Computed values

## Sr2ZrSnO6 in Amm2
MACE-MPA-0 (machine-learned potential) results
incompressibility: 134 GPa

## ordered Si0.5Sn0.5 in I-4m2
DFT-PBE results
cell volume per atom: 22.3 A^3/atom

## rock-salt lanthanum arsenide
DFT-PBEsol results
mass per unit volume: 6.214 g/cc
mean nearest-neighbor separation: 3.057 Å
lattice parameter along the a axis: 6.114 Å
As-site bond length averaged over the 6 nearest neighbours: 3.057 Å
measured: a = 6.13 Å (NaCl type (B1))

## Ca2ZrHfO6 in Fm-3m, on the lattice of Sr2ZrHfO6
DFT-PBEsol results
remark: doubtful
m_h* (harmonic average over directions): 1.277 m0

## ordered AlP0.5As0.5 in R3m, -0.5% uniaxial strain along [0001]
MACE-MPA-0 (machine-learned potential) results
cell volume per atom: 21.9 A^3/atom

## B2 TiRu, at 2.5 GPa
DFT-PBEsol results
near-Fermi-level density of states (DOS, window half-width ≈ 0.2 eV): 0.253 states/eV per atom
average electron speed at the Fermi level: 7.445 10⁵ m/s
temperature of fusion (T_fus): 2640 K
measured: TiRu (B2, Pm-3m) at ambient pressure: melting point 2403 K (congruent, approximate)

## Ti4ZnSnC2 in P-6m2
DFT-PBE results
mass per unit volume: 5.719 g/cc
mean nearest-neighbor separation: 2.327 Å
lattice parameter along the a axis: 3.122 Å
unit-cell edge length c: 13.75 Å
Sn-site bond length averaged over the 6 nearest neighbours: 2.972 Å

## RuCo2Si6 in Immm
RPBE results
remark: doubtful: it includes the strain energy of another functional's geometry
formation enthalpy: -0.32 eV atom⁻¹

## SrCu2B2O6 in I4/mcm, +2% biaxial strain in the (100) plane
mBJ results
remark: not the ground state; doubtful
max. atomic spin moment m_s: 0.754 μ_B

## Rb2WCl6 in Fm-3m
DFT-PBE results
remark: without LO-TO splitting
highest optical phonon frequency at Γ: 336 cm-1
measured: highest zone-centre phonon 348 cm⁻¹ (powder, Raman)

## Au2CuSn3 in Cmc21, +1% biaxial strain in the (001) plane
DFT-PBE results
remark: doubtful
elastic strain energy: 1.728 meV/atom

## ZrTiGe2 in R-3m, -0.8% uniaxial strain along [0001]
DFT-PBE results
cell volume per atom: 19.0 A^3/atom